Calculated properties

silver gold aluminum telluride (AgAuAl$_{2}$Te$_{4}$) (I-4, #82)
functional: r2SCAN+rVV10
phonon cut-off frequency ν$_{max}$: 331 cm^-1
highest long-wavelength LO phonon frequency ω$_{LO}$: 329 cm^-1
mean phonon frequency: 142 cm^-1
Debye characteristic temperature from the first moment of the phonon spectrum: 273 K
largest frequency gap in the phonon band structure: 136 cm^-1
zero-point energy correction: 26.5 meV atom⁻¹

rubidium magnesium antimonide (RbMg$_{4}$Sb$_{3}$) (P4/mmm, #123), temp. 300 K
functional: r2SCAN+rVV10
frequency ω at which the normalized cumulative κ$_{L}$ reaches 50%: 48 cm^-1
frequency ω at which the normalized cumulative κ$_{L}$ reaches 90%: 227 cm^-1

24R-silicon carbide
functional: r2SCAN
atomic volume: 10 A^3/atom
expt.: volume = 10.37 Å³/atom (24-layer polytype, diffraction)

cobalt orthoborate (Co$_{3}$(BO$_{3}$)$_{2}$) (Pnnm, #58), temp. 300 K
functional: r2SCAN+U
frequency ω at which the normalized cumulative κ$_{L}$ reaches 50%: 75 cm^-1
frequency ω at which the normalized cumulative κ$_{L}$ reaches 90%: 208 cm^-1

Fe5B3 (I4/mcm)
functional: r2SCAN
phonon cut-off frequency ν$_{max}$: 717 cm^-1
mean phonon frequency: 350 cm^-1
Debye characteristic temperature from the first moment of the phonon spectrum: 671 K
largest frequency gap in the phonon band structure: 79 cm^-1
zero-point energy correction: 65.1 meV atom⁻¹
mass-specific isochoric heat capacity at 298 K: 0.499 kJ/(kg K)

HgPdP2O7 (C2/c)
functional: r2SCAN + SOC
remark: The undoped crystal's own electrons and holes change the coefficient by 10 μV/K or more up to 10¹⁸ per cm³ at 900 K, and the second set's often at heavier doping and lower temperature too. Those values hang on the gap, and on giving electrons and holes the same relaxation time. r2SCAN usually makes a gap too narrow. HSE06 gives these bands a gap of 3.38 eV; The holes are so heavy that they may hop rather than move in bands, which the calculation assumes
intrinsic Seebeck coefficient at 900 K with DOS scattering: -875 uV/K

alpha-arsenic tritelluride, temp. 300 K
functional: r2SCAN+rVV10
percentage ratio of third-order to harmonic forces under classical thermal sampling: 20
Γ$_{4ph}$ as a percentage of Γ$_{total}$ for heat-carrying phonons: 10
coherences' conductivity κ$_{C}$ as a percentage of total lattice thermal conductivity: 11

Lu$_{2}$MgS$_{4}$ thiospinel, temp. 600 K
functional: r2SCAN
lattice thermal conductivity κ$_{L}$: 4.1 W/m-K
lattice thermal conductivity without isotope scattering: 4.1 W/m-K
phonon thermal conductivity κ$_{ph}$ in grains of size 100 nm: 2.3 W/m-K
lattice thermal diffusivity: 2.3 mm²/s
constant-volume heat capacity: 1.73 MJ/(m³ K)
heat-capacity-weighted mean anharmonic linewidth relative to frequency (%): 2.5